Simulation summary

With PBEsol+D3(BJ)+SOC, we obtain for FrCdCl<sub>3</sub> [No. 221] ([110], [001] shear strain component = +1.5%) a calculated min. direct gap of 2.055 eV.

Calculations on Al4CO4 [Cmc21] (+2.25% uniaxial strain along [001]) with HSE06 yield a calculated min. direct gap of 5.191 eV, a strain energy E<sub>s</sub> of 3.303 meV atom⁻¹ and a uniaxial stress (+ tensile, − compressive) of 3.864 GPa.

Calculations on TiSi6C7 [R3m] with PBEsol yield a calculated min. direct gap of 1.473 eV.

With r2SCAN+D3(BJ)-ATM, we obtain for Ba<sub>3</sub>MoO<sub>6</sub> [No. 12] ((001) plane strained biaxially by +0.75%) a calculated min. direct gap of 2.743 eV.

With HSE06+D3(BJ), we obtain for Bi3SbS4Br4 [P1] (-1.2% biaxial strain in the (100) plane) a calculated min. direct gap of 2.318 eV, a strain energy E<sub>s</sub> of 1.518 meV atom⁻¹ and a ⟨σ<sub>∥</sub>⟩ (tension positive) of -0.794 GPa.

With HSE06, we obtain for Pb6CdSTe6 [R3m] (-0.75% biaxial strain in the (0001) plane) a calculated min. direct gap of 1.052 eV, a strain energy E<sub>s</sub> of 0.761 meV atom⁻¹ and a ⟨σ<sub>∥</sub>⟩ (tension positive) of -0.512 GPa.

With HSE06, we obtain for monoclinic Ag<sub>2</sub>CO<sub>3</sub> ((010) plane strained biaxially by -0.75%) a calculated min. direct gap of 2.781 eV, a strain energy E<sub>s</sub> of 0.282 meV atom⁻¹ and a ⟨σ<sub>∥</sub>⟩ (tension positive) of -0.478 GPa.

Calculations on ScZnRhO<sub>4</sub> [No. 74] ((100) plane strained biaxially by -0.75%) with GW (G0W0 from PBE) yield a calculated min. direct gap of 1.894 eV.

With r2SCAN+D3(BJ)-ATM, we obtain for YSc2AlN4 [R-3m] (+1.6% biaxial strain in the (10-10) plane, other dimensions held) a calculated min. direct gap of 1.641 eV.

Calculations on NaAlAsH [No. 186] (at 6 GPa) with HSE06 yield a calculated min. direct gap of 3.633 eV.

Calculations on BeCuAgGeTe4 [I-4] with HSE06 (remark: doubtful) yield a calculated min. direct gap of 0.278 eV.

Calculations on As<sub>2</sub>O<sub>3</sub> [No. 43] with r2SCAN yield a calculated min. direct gap of 4.329 eV. As measured, As2O3 (monoclinic, P21/c) has a band gap of 4.0 eV.

Calculations on ScInSb<sub>2</sub>S<sub>6</sub> [No. 160] ((0001) plane strained biaxially by +1.5%) with optB88-vdW yield a calculated min. direct gap of 0.817 eV.

With HSE06+D3(BJ), we obtain for tetradymite-type Sb<sub>2</sub>SeTe<sub>2</sub> (at 1 GPa) (remark: doubtful: the gap is so narrow that the bands may be crossed or inverted) a calculated min. direct gap of 0.083 eV. As measured, Sb2SeTe2 (R-3m) at ambient pressure has a band gap of 0.34 eV (296 K, optical transmission).

With GW (G0W0 from HSE06), we obtain for Ga<sub>3</sub>Al<sub>2</sub>AsSb<sub>4</sub> [No. 44] (under uniaxial strain of +1.5% in the [010] direction) a calculated min. direct gap of 1.105 eV.

With DD-r2SCANH, we obtain for Na<sub>2</sub>ThP<sub>2</sub> [No. 164] a calculated min. direct gap of 2.564 eV.